First-principles data

When NbHfCN (I-4m2) is calculated with MACE-MPA-0 (machine-learned potential), the mean atomic volume is 12 Å3/atom. When tetragonal calcium thioaluminate (CaAl₂S₄) (#97) is calculated with MACE-MPA-0+D3(BJ) (machine-learned potential), the mean atomic volume is 21 Å3/atom. We ran GGA-PBEsol on rhombohedral C1 Ga1 W2 (#160) (+1.2% equibiaxial strain in (0001)) and found that its mean atomic volume is 13 Å3/atom. When cubic Ga1 Pt1 W6 (#200) is calculated with OFR2, the mean atomic volume is 15 Å3/atom. We ran PET-OMat-S (machine-learned potential) on tetragonal Co3 Ni1 Zr8 (#89) and found that its mean atomic volume is 18 Å3/atom. When trigonal Pd1 Pt3 Si2 Y2 (#156) is calculated with PET-OMAD-S (machine-learned potential), the mean atomic volume is 18 Å3/atom. When tetragonal Sb2 Ti1 V5 (#115) is calculated with optB86b-vdW, the mean atomic volume is 15 Å3/atom. When rhombohedral Cl6 Mn1 Pt1 (#148) is calculated with r²SCAN, the mean atomic volume is 22 Å3/atom. In the lab, unstrained C (Fd-3m) shows a volume of 5.67 Å³/atom (diffraction). We ran LCBOP (force field) on C (Fd-3m) (+1.2% uniaxial strain along [111]) and found that its mean atomic volume is 6 Å3/atom. When orthorhombic Hg1 S6 Zn5 (#21) is calculated with Stillinger-Weber (force field), the mean atomic volume is 21 Å3/atom. Measurements on K2Te (Fm-3m) find a volume of 45.15 Å³/atom (diffraction). We ran GGA-PBEsol on cubic dipotassium telluride (K₂Te) (#225) and found that its mean atomic volume is 44 Å3/atom. We ran PET-OMat-S (machine-learned potential) on rhombohedral Ca1 Ga1 Li1 Ni1 (#160) and found that its mean atomic volume is 19 Å3/atom. We ran PET-OMAD-S (machine-learned potential) on monoclinic Li1 O8 (#8) (under an applied pressure of 6 GPa) and found that its mean atomic volume is 9 Å3/atom. We ran DFT-LDA on hexagonal tantalum heminitride (Ta₂N) (#194) and found that its mean atomic volume is 13 Å3/atom. We ran GGA-PBEsol on cubic Ag4 Sc1 Y3 (#229) and found that its mean atomic volume is 22 Å3/atom. We ran LAK on hexagonal C2 In1 S1 Sc4 (#187) and found that its mean atomic volume is 18 Å3/atom. Experimentally, unstrained HfO2 (P21/c) has a volume of 11.53 Å³/atom (diffraction). When t-hafnium(IV) oxide (under uniaxial strain of +3% in the [001] direction) is calculated with HSE, the mean atomic volume is 11 Å3/atom. When trigonal Al1 Ga1 In1 P3 (#156) is calculated with GGA-PBEsol, the mean atomic volume is 22 Å3/atom. We ran MACE-MPA-0+D3(BJ) (machine-learned potential) on cubic Ag3 Na1 Te4 Zr1 (#215) and found that its mean atomic volume is 31 Å3/atom. We ran GGA-PBEsol on Cu2ZnSiO4 (I-4) and found that its mean atomic volume is 11 Å3/atom. We ran r²SCAN+SOC on orthorhombic S1 Te1 Zr2 (#26) and found that its mean atomic volume is 23 Å3/atom. We ran r²SCAN+D3(BJ) on orthorhombic As1 In2 O8 Ta1 (#65) and found that its mean atomic volume is 12 Å3/atom. We ran r²SCAN+D3(BJ) on tetragonal Al1 As1 Ga2 P2 (#119) (-2.25% equibiaxial strain in (001)) and found that its mean atomic volume is 21 Å3/atom. When trigonal As1 Ga1 In1 Sb1 (#156) is calculated with PET-MAD-S 1.6 (machine-learned potential), the mean atomic volume is 29 Å3/atom.